PBE0 gives AlSiS (space group R-3m, No. 166) (external pressure of 1 GPa) a computed energy gap of 2.11 eV.
HSE06 gives ZrRhCo4 (space group F-43m) a computed energy gap of 0.00 eV.
HSE06 predicts that Al3PAs2 (space group I-4m2, No. 119) (-2% (001) biaxial strain) has a computed energy gap of 1.97 eV.
r²SCAN predicts that BaInAlTe4 (space group P4/nbm, No. 125) has a computed energy gap of 1.32 eV.
HSE06 gives MgCd3Se2S2 (space group Cmm2) a computed energy gap of 2.21 eV.
HSE06 gives LiNi (space group R-3m) (on the lattice of MgNi) a computed energy gap of 0.00 eV.
optB86b-vdW predicts that ordered In0.5Ga0.5S0.25Se0.75 (space group Pm, No. 6) has a computed energy gap of 0.65 eV.
HSE06 gives MgGeN2 (space group I-42d, No. 122) (-3.6% (110) biaxial strain) a computed energy gap of 4.20 eV. In the lab, MgGeN2 (Pna21) shows a band gap of 4.28 eV (film, optical transmittance).
HSE12 predicts that AlB4P3As2 (space group R3m, No. 160) (external pressure of 6 GPa) has a computed energy gap of 0.95 eV.
HSE12s gives ZnN6 (space group P2_1/c, No. 14) a computed energy gap of 5.11 eV.
HSE06 predicts that Mg2Pb3S3Se2 (space group R-3m) has a computed energy gap of 1.03 eV.
rSCAN gives A15 V3Sb (space group Pm-3n) a computed energy gap of 0.00 eV. Experiment gives it a band gap of 0 eV (A15, a metal, no gap).
HSE06 gives GeZrSnO6 (space group Cm, No. 8) a computed energy gap of 3.80 eV.
TASK gives Ga3AlAs2Bi2 (space group Cmm2) (on the lattice of Ga3AlAs2Sb2) a computed energy gap of 0.33 eV.
HSE06+D3(BJ) predicts that BiSF (space group Pnma, No. 62) has a computed energy gap of 2.71 eV.
HSE06 gives Ag3SeF (space group R3, No. 146) (same cell size and shape as Ag3SF) a computed energy gap of 1.27 eV.